Computed values

| crystal | functional | computed band gap [eV] | experiment |
|---|---|---|---|
| CdI2-type HfSe$_{2}$ | HSE | 0.91 | band gap 1.22 eV (CdI2-type layered hexagonal, single crystal, 300 K, optical absorption) |